Crystal	Space group	System	Theory	Remark	Result	expt.
orthorhombic LaBaNO	Pmc2₁, no. 26	neutral N vacancy (V_N), 32-atom cell	HSE06	-	calculated widest gap near the Fermi level 1.060 eV; calculated gap between filled and empty levels 0.327 eV; net spin moment of the cell 1 μB; largest spin moment on one atom 0.023 μB	-
tetragonal Al₂CdTe₄	P4̄2m, no. 111	Mg atom occupying an Al lattice site (Mg_Al), 1 in 8	HSE06	-	calculated widest gap near the Fermi level 2.226 eV; calculated gap between filled and empty levels 0.000 eV	-
Sr3Ga3N5	P-1	P substituting for N (site 2 of 5), 1 in 20	HSE06	-	calculated widest gap near the Fermi level 2.471 eV; calculated gap between filled and empty levels 2.471 eV	-
monoclinic lead selenate	P2₁/c, no. 14	-	mBEEF	-	calculated widest gap near the Fermi level 4.094 eV; calculated gap between filled and empty levels 4.094 eV	band gap = 4.3 eV (powder, diffuse reflectance)
monoclinic ordered Sn₀.₅Si₂.₅N₄	Pm, no. 6	-	vdW-DF3-opt1	-	calculated widest gap near the Fermi level 3.126 eV; calculated gap between filled and empty levels 3.126 eV	-
O1-NiO2	P-3m1	-	r²SCAN+rVV10	-	calculated widest gap near the Fermi level 1.264 eV; calculated gap between filled and empty levels 1.264 eV	-
monoclinic ordered GeSe₀.₇₅Te₀.₂₅	Pm, no. 6	neutral Se-on-Te antisite (Se_Te), 32-atom cell	r²SCAN+rVV10	-	calculated widest gap near the Fermi level 0.929 eV; calculated gap between filled and empty levels 0.929 eV	-
monoclinic ordered GeS₀.₃₇₅Se₀.₅Te₀.₁₂₅	Cm, no. 8	P atom occupying a Se lattice site (P_Se) (site 2 of 4), 1 in 12	HSE06	-	calculated widest gap near the Fermi level 0.246 eV; calculated gap between filled and empty levels 0.000 eV	-
monoclinic Sn₂PbK₂Se₄	C2/m, no. 12	-	HSE06	-	calculated widest gap near the Fermi level 1.112 eV; calculated gap between filled and empty levels 1.112 eV	-
monoclinic ordered SiS₁.₅Se₀.₅	Cm, no. 8	-	PBE0	-	calculated widest gap near the Fermi level 4.508 eV; calculated gap between filled and empty levels 4.508 eV	-
AgGeAsO5	C2/c	-	HSE06	-	calculated widest gap near the Fermi level 2.355 eV; calculated gap between filled and empty levels 2.355 eV	-
Fr4IrO4	C2/m	neutral Fr vacancy (4-fold site), 36-atom cell	HSE06	not the ground state	calculated widest gap near the Fermi level 1.021 eV; net spin moment of the cell 11 μB; largest spin moment on one atom 1.714 μB	-
tetragonal Rb₂GeCl₄Br₂	I4/mmm, no. 139	Se atom occupying a Cl lattice site (Se_Cl), 1 in 16	HSE06	-	calculated widest gap near the Fermi level 1.706 eV; calculated gap between filled and empty levels 1.706 eV; net spin moment of the cell 1 μB; largest spin moment on one atom 0.538 μB	-
triclinic FeMgPO₅	P1, no. 1	neutral Fe vacancy (V_Fe), 32-atom cell	r²SCAN-L	-	calculated widest gap near the Fermi level 0.831 eV; calculated gap between filled and empty levels 0.831 eV	-
orthorhombic CoHfSr₄O₈	Cmmm, no. 65	neutral O vacancy (V_O) (next to 1 Co), 28-atom cell	HISS	doubtful	calculated widest gap near the Fermi level 2.777 eV	-
stibnite antimony trisulfide	Pnma, no. 62	-	B3PW91	-	calculated widest gap near the Fermi level 2.144 eV; calculated gap between filled and empty levels 2.144 eV	band gap = 1.62 eV